tetragonal Ag2ZnGeTe4 (space group I-4), gap: own, wavelength: 589, thickness: 500 | r²SCAN with independent particles and r²SCANh's gap, at long wavelengths | static refractive index in the independent-particle approximation: 3.173 | IPA birefringence Δn(0) in the static limit: 0.024
4H-zinc sulfide (space group P6_3mc), gap: G0W0, wavelength: 589, thickness: 500 | r²SCAN with independent particles and G0W0's gap, at long wavelengths | static refractive index in the independent-particle approximation: 2.25 | IPA birefringence Δn(0) in the static limit: 0.008; vs experiment: ZnS (cubic, F-43m): refractive index 2.35 (at 633 nm, bulk, mean index); ZnS (wurtzite, P63mc): size of the birefringence 0.004 (single crystal, at 1400 nm)
orthorhombic barium indate, gap: own, wavelength: 589, thickness: 500 | r²SCAN with independent particles and r²SCANh's gap, at long wavelengths | static refractive index in the independent-particle approximation: 1.99 | IPA birefringence Δn(0) in the static limit: 0.080
rhombohedral cadmium orthosilicate (space group R-3), gap: HSE06, wavelength: 589, thickness: 500 | r²SCAN with independent particles and HSE06's gap, at long wavelengths | static refractive index in the independent-particle approximation: 1.77 | IPA birefringence Δn(0) in the static limit: 0.012; vs experiment: Cd2SiO4 (Fddd): size of the birefringence 0.014 (at 589 nm)
alpha-gallium oxide, gap: G0W0, wavelength: 193, thickness: 500 | r²SCAN with independent particles and G0W0's gap, at long wavelengths | static refractive index in the independent-particle approximation: 1.88 | IPA birefringence Δn(0) in the static limit: 0.026; vs experiment: Ga2O3 (R-3c): refractive index 2.01 (film, 269 nm, at 633 nm, spectroscopic ellipsometry)
orthorhombic Hg2ZnS3 (space group Cmc2_1), gap: HSE06, wavelength: 589, thickness: 500 | r²SCAN with independent particles and HSE06's gap, at long wavelengths | static refractive index in the independent-particle approximation: 2.607 | IPA birefringence Δn(0) in the static limit: 0.017
tetragonal Ga2SnTe (space group I-42d), gap: HSE06, wavelength: 193, thickness: 500 | r²SCAN+rVV10 with independent particles and HSE06's gap, at long wavelengths | static refractive index in the independent-particle approximation: 3.82 | IPA birefringence Δn(0) in the static limit: 0.071
monoclinic silver bismuth tungstate (space group C2/m), gap: own, wavelength: 589, thickness: 500 | r²SCAN with independent particles and r²SCANh's gap, at long wavelengths | static refractive index in the independent-particle approximation: 2.28 | IPA birefringence Δn(0) in the static limit: 0.108
trigonal Pb5Bi2Te8 (space group P-3m1), gap: own, wavelength: 589, thickness: 500 | r²SCAN with independent particles and r²SCANh's gap, at long wavelengths | static refractive index in the independent-particle approximation: 4.53 | IPA birefringence Δn(0) in the static limit: 0.104
monoclinic SrTa6O16 (space group Cm), gap: own, wavelength: 589, thickness: 500 | r²SCAN with independent particles and r²SCANh's gap, at long wavelengths | static refractive index in the independent-particle approximation: 2.14 | IPA birefringence Δn(0) in the static limit: 0.201
tetragonal spinel LiZnNbO4 (space group P4322), gap: own, wavelength: 589, thickness: 500 | r²SCAN with independent particles and r²SCANh's gap, at long wavelengths | static refractive index in the independent-particle approximation: 2.051 | IPA birefringence Δn(0) in the static limit: 0.006
NaGeN (space group P63mc), gap: own, wavelength: 589, thickness: 500 | r²SCAN+rVV10 with independent particles and r²SCAN+rVV10's gap, at long wavelengths | static refractive index in the independent-particle approximation: 2.57 | IPA birefringence Δn(0) in the static limit: 0.280
calcite-type indium borate, gap: HSE06, wavelength: 589, thickness: 500 | r²SCAN with independent particles and HSE06's gap, at long wavelengths | static refractive index in the independent-particle approximation: 1.789 | IPA birefringence Δn(0) in the static limit: 0.078; vs experiment: refractive index 1.8782 (at 589.3 nm, in the basal plane, minimum-deviation prism)
orthorhombic magnesium orthogermanate (space group Cmc2_1), gap: HSE06, wavelength: 420, thickness: 500 | r²SCAN with independent particles and HSE06's gap, at long wavelengths | static refractive index in the independent-particle approximation: 1.782 | IPA birefringence Δn(0) in the static limit: 0.021; vs experiment: Mg2GeO4 (spinel, Fd-3m): refractive index 1.768 (at 589 nm)
chalcopyrite lithium gallium telluride, gap: HSE06, wavelength: 589, thickness: 500 | r²SCAN with independent particles and HSE06's gap, at long wavelengths | static refractive index in the independent-particle approximation: 2.58 | IPA birefringence Δn(0) in the static limit: 0.029
tetragonal AgZn2GaSe4 (space group I-42m), gap: HSE06, wavelength: 589, thickness: 500 | r²SCAN with independent particles and HSE06's gap, at long wavelengths | static refractive index in the independent-particle approximation: 2.57 | IPA birefringence Δn(0) in the static limit: 0.012
BaCa2(AsO4)2 (space group R-3), gap: HSE06, wavelength: 589, thickness: 500 | r²SCAN with independent particles and HSE06's gap, at long wavelengths | static refractive index in the independent-particle approximation: 1.78 | IPA birefringence Δn(0) in the static limit: 0.004
monoclinic ordered SnTe0.5S0.5 (space group P2_1/m), gap: HSE06, wavelength: 589, thickness: 500 | r²SCAN+rVV10 with independent particles and HSE06's gap, at long wavelengths | static refractive index in the independent-particle approximation: 4.10 | IPA birefringence Δn(0) in the static limit: 0.247
CuAlTe2 (space group I-42d), gap: HSE06, wavelength: 1550, thickness: 500 | r²SCAN with independent particles and HSE06's gap, at long wavelengths | static refractive index in the independent-particle approximation: 2.812 | IPA birefringence Δn(0) in the static limit: 0.014; vs experiment: refractive index 3.3 (chalcopyrite)
Al2GeO4 (space group Ama2), gap: HSE06, wavelength: 589, thickness: 500 | r²SCAN with independent particles and HSE06's gap, at long wavelengths | static refractive index in the independent-particle approximation: 1.75 | IPA birefringence Δn(0) in the static limit: 0.091
orthorhombic SrTi2O5 (space group Pnma), gap: own, wavelength: 589, thickness: 500 | r²SCAN with independent particles and r²SCANh's gap, at long wavelengths | static refractive index in the independent-particle approximation: 2.05 | IPA birefringence Δn(0) in the static limit: 0.091
phenacite-type zinc germanate, gap: own, wavelength: 589, thickness: 500 | r²SCAN with independent particles and HSE06's gap, at long wavelengths | static refractive index in the independent-particle approximation: 1.74 | IPA birefringence Δn(0) in the static limit: 0.023; vs experiment: refractive index 1.802 (hexagonal, at 589 nm, along c)
monoclinic Ti(SeO3)2 (space group P2_1/c), gap: HSE06, wavelength: 589, thickness: 500 | r²SCAN with independent particles and HSE06's gap, at long wavelengths | static refractive index in the independent-particle approximation: 2.034 | IPA birefringence Δn(0) in the static limit: 0.188
monoclinic hafnium oxide (space group P2_1/c), gap: HSE06, wavelength: 589, thickness: 500 | r²SCAN with independent particles and HSE06's gap, at long wavelengths | static refractive index in the independent-particle approximation: 2.06 | IPA birefringence Δn(0) in the static limit: 0.070; vs experiment: HfO2 (monoclinic, P21/c): refractive index 2.03 (film, at 550 nm, spectroscopic ellipsometry)
monoclinic Ba3Ru2O9 (space group C2/c), gap: HSE06, wavelength: 589, thickness: 30 | r²SCAN+U with independent particles and HSE06's gap, at long wavelengths | static refractive index in the independent-particle approximation: 2.45 | IPA birefringence Δn(0) in the static limit: 0.163
zinc silicate-I, gap: own, wavelength: 589, thickness: 500 | r²SCAN with independent particles and r²SCAN's gap, at long wavelengths | static refractive index in the independent-particle approximation: 1.73 | IPA birefringence Δn(0) in the static limit: 0.022; vs experiment: refractive index 1.72, size of the birefringence 0.02 (rhombohedral)
orthorhombic YBiCr2O8 (space group F222), gap: HSE06, wavelength: 193, thickness: 500 | r²SCAN+U with independent particles and HSE06's gap, at long wavelengths | static refractive index in the independent-particle approximation: 2.47 | IPA birefringence Δn(0) in the static limit: 0.543
BaAg2SiS4 (space group I222), gap: HSE06, wavelength: 589, thickness: 500 | r²SCAN+rVV10 with independent particles and HSE06's gap, at long wavelengths | static refractive index in the independent-particle approximation: 2.38 | IPA birefringence Δn(0) in the static limit: 0.134
orthorhombic silver aluminate (space group Pna2_1), gap: HSE06, wavelength: 589, thickness: 500 | r²SCAN with independent particles and HSE06's gap, at long wavelengths | static refractive index in the independent-particle approximation: 1.88 | IPA birefringence Δn(0) in the static limit: 0.008
double perovskite strontium magnesium tungstate (space group I4/m), gap: HSE06, wavelength: 532, thickness: 500 | r²SCAN with independent particles and HSE06's gap, at long wavelengths | static refractive index in the independent-particle approximation: 2.03 | IPA birefringence Δn(0) in the static limit: 0.007
triclinic iron(II) titanate (space group P-1), gap: own, wavelength: 589, thickness: 500 | r²SCAN+U with independent particles and r²SCAN+U's gap, at long wavelengths | static refractive index in the independent-particle approximation: 2.393 | IPA birefringence Δn(0) in the static limit: 0.152; vs experiment: FeTiO3 (ilmenite, R-3): refractive index 2.7 (at 589 nm, in the basal plane)
Ba2Ti6O11N2 (space group Cm), gap: own, wavelength: 589, thickness: 500 | r²SCAN with independent particles and r²SCANh's gap, at long wavelengths | static refractive index in the independent-particle approximation: 2.35 | IPA birefringence Δn(0) in the static limit: 0.186